rock-salt strontium monoselenide (Fm-3m), -1.2% equibiaxial strain in (001) by PET-MAD-S 1.6 (machine-learned potential) -> volume 30.2 A^3/atom; vs experimental value: unstrained SrSe (Fm-3m): volume = 30.23 Å³/atom (diffraction)
GaAlY6CN (F-43m) by MS-B86bl -> volume 22.5 A^3/atom
PdCo5 (P-3m1), under 15 GPa by MEAM (force field) -> volume 11.1 A^3/atom
HfSi5C6 (R3) by PET-OMAD-S (machine-learned potential) -> volume 11.1 A^3/atom
barium fluosilicate (BaSiF6) (Fm-3m), +4.5% equibiaxial strain in (001) by PET-MAD-S 1.6 (machine-learned potential) -> volume 21.3 A^3/atom; vs experimental value: unstrained BaSiF6 (R-3m): volume = 13.08 Å³/atom (diffraction)
NiTaSi (F-43m), +1% equibiaxial strain in (001) by TM -> volume 14.9 A^3/atom
ZnBeS2 (Pmc2_1) by DFT (PBEsol) -> volume 16.6 A^3/atom
AlAg2La3 (P-3m1) by PET-OMAD-S (machine-learned potential) -> volume 26.6 A^3/atom
Ga2InCu3Te6 (Cm) by BEEF-vdW -> volume 30.2 A^3/atom
ordered In0.6Ga0.4P0.4Sb0.6 (R3m) by DFT-LDA -> volume 27.9 A^3/atom
GaHgCl4 (P-1) by r2SCAN+D3(BJ) -> volume 27.0 A^3/atom
antimony sesquioxide (Sb2O3) (Fdd2) by DFT (PBEsol) -> volume 23.6 A^3/atom; vs experimental value: Sb2O3 (Fd-3m): volume = 17.17 Å³/atom (diffraction)
ordered Ge0.125Si0.875 (Cmm2) by DFT (r2SCAN) -> volume 21.5 A^3/atom
BaMgAu2Ga (I-4m2) by HSE12 -> volume 24.3 A^3/atom
Zn2Cd4Se5Te (P3m1), under 0.5 GPa by AM05 -> volume 27.6 A^3/atom
IrVSi (F-43m) by DFT (PBEsol) -> volume 15.4 A^3/atom
TiK2H5 (P4/mmm) by DFT (r2SCAN) -> volume 17.6 A^3/atom
AlB2-type magnesium diboride by DFT (PBEsol) -> volume 9.5 A^3/atom; vs experimental value: volume = 9.68 Å³/atom (diffraction)
ordered Ba3Sn0.5Ge0.5O (Fm-3m) by MACE-MPA-0 (machine-learned potential) -> volume 32.3 A^3/atom
GeSi6C (P3m1) by GFN1-xTB (tight binding) -> volume 19.6 A^3/atom
AlPt2Mo (P4/mmm) by SCAN+rVV10 -> volume 14.2 A^3/atom
ordered PbSe0.5Te0.5 (R-3m), +3% equibiaxial strain in (0001) by HISS+SOC -> volume 32.2 A^3/atom
TaNbPt8 (P4/m) by DFT (PBEsol) -> volume 15.3 A^3/atom
ordered Mg0.25Cd0.75Se0.25Te0.5S0.25 (Pm) by DFT (r2SCAN) -> volume 30.5 A^3/atom